Simulation summary

crystal, symmetry, system, experiment, method, remark, result
(110) Nb5W3 surface, P4/mmm, 4.5 Å film, -, r2SCAN meta-GGA, -, density of states within about 0.2 eV of the Fermi energy 1.378 states/eV per atom
InSn2, -, "(001) surface slab, about 7 Å thick, with Si for the outermost Sn", -, WC, doubtful, density of states within about 0.2 eV of the Fermi energy 0.422 states/eV per atom
La2Cu2GeSn, P-6m2, -, -, r²SCAN+SOC, doubtful, density of states within about 0.2 eV of the Fermi energy 0.378 states/eV per atom
manganese monogermanide, P6/mmm, -, "MnGe (B20 cubic, P213): ordered moment = 1.83 μB (for Mn, 10 K, neutron powder diffraction)", r²SCAN+rVV10, -, density of states within about 0.2 eV of the Fermi energy 0.313 states/eV per atom; electron spin polarization in an energy window around EF -27.65 %; maximum atom-resolved spin moment 2.470 Bohr magnetons
(010) YSc2PtGa3Ge2 surface, Amm2, 17.8 Å film, -, r²SCAN+SOC, -, density of states within about 0.2 eV of the Fermi energy 0.320 states/eV per atom
TiNbSb, P4/nmm, "(100) surface, 8.8 Å film", -, optB86b-vdW, -, density of states within about 0.2 eV of the Fermi energy 1.002 states/eV per atom
Ni2HfGe2, P4/nmm, -, -, DFT (PBEsol), -, density of states within about 0.2 eV of the Fermi energy 0.461 states/eV per atom; GH 54.52 GPa; E_VRH 147.0 GPa; elastic tensor component C11 224.9 GPa; elastic tensor component C12 131.6 GPa; elastic tensor component C13 129.0 GPa
(10-11) HfMn6Sn6 surface, P6/mmm, 4.1 Å film, -, r2SCAN meta-GGA, -, density of states within about 0.2 eV of the Fermi energy 0.613 states/eV per atom; electron spin polarization in an energy window around EF -37.61 %; maximum atom-resolved spin moment 4.175 Bohr magnetons
CaMgLa2, P4mm, "(110) surface, 13.0 Å film", -, r2SCAN meta-GGA, -, density of states within about 0.2 eV of the Fermi energy 1.207 states/eV per atom
(010) MgIn2 surface, Cm, 5.0 Å film, -, r2SCAN meta-GGA, doubtful, density of states within about 0.2 eV of the Fermi energy 0.327 states/eV per atom
uranium antimonide, Pm-3m, -, USb (Fm-3m): ordered moment = 2.8 μB (for U), PBEsol+SOC, -, density of states within about 0.2 eV of the Fermi energy 2.468 states/eV per atom; maximum atom-resolved spin moment 2.225 Bohr magnetons; largest single-atom μ_orb (magnitude) 2.107 Bohr magnetons
Mn4CuO8, C2/m, "(100) surface, 3.8 Å film", -, DFT (PBEsol), -, density of states within about 0.2 eV of the Fermi energy 0.317 states/eV per atom; electron spin polarization in an energy window around EF 99.55 %; maximum atom-resolved spin moment 2.795 Bohr magnetons